Simulation summary

[GGA-PBEsol] InGaNSb (R3m), (0001) in-plane biaxial strain of +0.8% (remark: doubtful): average electron speed at the Fermi level = 4.073 10⁵ m/s
[GFN1-xTB (tight binding)] WMo3S6Se2 (Pm), -0.5% uniaxial strain along [010] (remark: doubtful: it relaxed to a cell whose proportions differ from the given one's by over 8%): m_e* = 0.91 m0
[GGA-PBE] alpha-WO3 (P4/nmm): polycrystalline transverse sound velocity = 3.593 km s⁻¹, Debye temperature derived from elastic moduli = 488.7 K [expt.: WO3 (phase not stated): Debye temperature = 380 K (1 to 55 K, calorimetric, heat capacity)]
[WC] ScSbSe3, 2D slab: computed minimum direct band gap = 1.389 eV
[PET-OMAD-S (machine-learned potential)] WMoAl10 (P312) (remark: without LO-TO splitting): highest Γ-point phonon frequency = 392 cm^-1
[MACE-MPA-0 (machine-learned potential)] Ni-Ag-Cu compound NiAgCu2 (P2): volume per atom = 13.3 Å³/atom
[HSE06@PBE] Mg2GeO2Se2 (Cm), -4.5% uniaxial strain along [010], other dimensions held: computed minimum direct band gap = 1.491 eV
[PET-OMAD-S (machine-learned potential)] Hf3ZrCAs3 (Amm2): volume per atom = 17.6 Å³/atom
[r²SCAN] WZ InP: lowest Γ-point phonon frequency excluding acoustic modes (imaginary reported as negative) = 54.29 cm^-1
[LDA] InGaO3 (indium gallium oxide) (R3c): c33 = 252.9 GPa, c44 = 73.67 GPa, ν_VRH = 0.314, polycrystalline longitudinal sound velocity = 6.483 km s⁻¹, polycrystalline transverse sound velocity = 3.378 km s⁻¹, Debye temperature derived from elastic moduli = 510.0 K
[GGA-PBE] SrTiO2Se (Pmm2): computed E_gap = 1.23 eV
[MS2] Mn-Ga compound MnGa4 (Im-3m): total magnetic moment per atom = 0.00 Bohr magnetons per atom
[GGA-PBEsol] NaCsSe (sodium cesium selenide) (P4/nmm) (remark: without LO-TO splitting): highest Γ-point phonon frequency = 204 cm^-1
[GGA-PBE] LaLuSc2O6 (lanthanum lutetium scandium oxide) (P-3m1), (0001) in-plane biaxial strain of -0.5%: volume per atom = 14.3 Å³/atom
[MACE-MPA-0 (machine-learned potential)] Heusler Co2MnSi (Fm-3m), cell parameters taken from Co2MnGa: polycrystalline longitudinal sound velocity = 5.934 km s⁻¹, polycrystalline transverse sound velocity = 3.325 km s⁻¹, Debye temperature derived from elastic moduli = 483.4 K [expt.: unstrained Co2MnSi (Fm-3m): Debye temperature = 520 K (calorimetric, low-temperature specific heat)]
[GGA-PBE] Cu3In2AlO6 (copper indium aluminum oxide) (C2/m), pressurized to 6 GPa: volume per atom = 12.4 Å³/atom
[r²SCAN] LiLa4NiO8 (lithium lanthanum nickel oxide) (Cmmm): total magnetic moment per atom = 0.07 Bohr magnetons per atom
[r²SCAN] RbK2Fe3F9 (rubidium potassium iron fluoride) (P63/mmc): max. atomic spin moment m_s = 3.710 μ_B
[GGA-PBE] BeCdNBr (P3m1), pressurized to 5 GPa: computed E_gap = 0.80 eV
[HSE] HfV2O7 (Pa-3): computed E_gap = 4.06 eV
[r²SCAN] GaAlNP (P3m1), +1.6% biaxial strain in the (0001) plane, other dimensions held: E_strain = 6.558 meV per atom, average in-plane stress (tensile positive) = 4.150 GPa
[GGA-PBE] rock-salt MgS (Fm-3m), (111) in-plane biaxial strain of +2.25%: m_e* = 0.35 m0
[GGA-PBE] TaVS5 (tantalum vanadium sulfide) (Pm), pressurized to 5 GPa: density of states N(E) averaged over approximately E_F ± 0.2 eV = 0.378 states/eV per atom
[MACE-MPA-0 (machine-learned potential)] BP (P-6m2), started as WC type (remark: doubtful: it includes the strain energy of another functional's geometry): energy relative to wurtzite = 1437 meV per atom